First-principles data

1. NaCaTlSn in F-43m: HSE06 calculated band gap 0.36 eV
2. monoclinic TlIn₂UCl₈ in P2/m: HSE06 calculated band gap 1.19 eV
3. orthorhombic RbNiPu₂S₄ in Cmcm: r2SCAN calculated band gap 0.00 eV
4. monoclinic Rb₃Ce₂USe₆ in C2/m: HSE06 calculated band gap 1.21 eV
5. MoRh8 in I4/mmm: r2SCAN calculated band gap 0.00 eV
6. Ti7P2S2 in Imm2: r2SCAN calculated band gap 0.00 eV
7. monoclinic Cs₄Bi₂O₅ in Cm: r2SCAN+rVV10 calculated band gap 3.16 eV
8. rhombohedral CsRhF₆ in R3̄: HSE06 calculated band gap 2.01 eV
9. monoclinic Ba₂GeSb₂ in C2/m: HSE06 calculated band gap 0.19 eV
10. BiNiSe in Pmn21: HSE06 calculated band gap 0.00 eV
11. FeV6Sb3O24 in R3: HSE06 calculated band gap 3.73 eV
12. AlTaO4 in P21/c: HSE06 calculated band gap 4.01 eV
13. monoclinic CeTa₃O₉ in C2/m: HSE06 calculated band gap 2.58 eV
14. monoclinic KReOBr₄ in C2/m: r2SCAN+rVV10 calculated band gap 0.00 eV
15. Ce4Rh12Si in Im-3m: HSE06 calculated band gap 0.00 eV
16. triclinic NaSi₃BO₈ in P1̄: HSE06 calculated band gap 7.17 eV
17. monoclinic Ag₃ReBr₂F₆ in C2/m: r2SCAN calculated band gap 0.26 eV
18. 6H-Ba₄Ta₂O₉ in P6₃/m: HSE06 calculated band gap 5.59 eV
19. tetragonal YGe₂NbO₈ in I4̄m2: HSE06 calculated band gap 4.54 eV
20. orthorhombic Dy₂HfS₅ in Pnma: HSE06 (remark: 4f levels left out) calculated band gap 2.00 eV
21. triclinic TlIn₂AlF₆ in P1̄: HSE06 calculated band gap 2.85 eV
22. Bi2Cu(SeO3)4 in P21/c: HSE06 calculated band gap 3.82 eV
23. orthorhombic BaCu₂Se₂ in Fddd: HSE06 calculated band gap 1.60 eV [measured: BaCu2Se2 (Pnma): band gap 1.8 eV (powder, 295 K, diffuse reflectance)]
24. monoclinic RbPHS₃ in C2/m: HSE06 calculated band gap 3.36 eV